Calculations on LaZrSb (I4/mmm, #139) with r2SCAN meta-GGA yield a shear modulus of 36 GPa and a Young's modulus (Y) of 94 GPa.
Measurements on Sc2Si2O7 (C2/m) find a Young's modulus of 229 GPa (beta (type C), ceramic, 300 K, nanoindentation). Calculations on thortveitite (Sc2Si2O7) (C2/m) with r2SCAN meta-GGA yield a shear modulus of 78.3 GPa and a Young's modulus (Y) of 204 GPa.
Calculations on Ni2PtAl3 (P-3m1, #164) with r2SCAN meta-GGA yield a shear modulus of 59.7 GPa and a Young's modulus (Y) of 162 GPa.
With r2SCAN+rVV10, we obtain for Tl2ZnBr4 (Fd-3m, #227) a shear modulus of 6.3 GPa and a Young's modulus (Y) of 17.3 GPa.
With r2SCAN meta-GGA, we obtain for Ni6Al3Si (R3m, #160) a shear modulus of 53 GPa and a Young's modulus (Y) of 145 GPa.
With r2SCAN+rVV10, we obtain for KLi2WO3F3 (Immm, #71) a shear modulus of 27.8 GPa and a Young's modulus (Y) of 71.3 GPa.
With r2SCAN meta-GGA, we obtain for LiCoBe4 (F-43m, #216) (treated as non-magnetic) a shear modulus of 62 GPa and a Young's modulus (Y) of 158 GPa.
Calculations on ZrPtGa (Pnma, #62) with r2SCAN meta-GGA yield a shear modulus of 59 GPa and a Young's modulus (Y) of 159 GPa.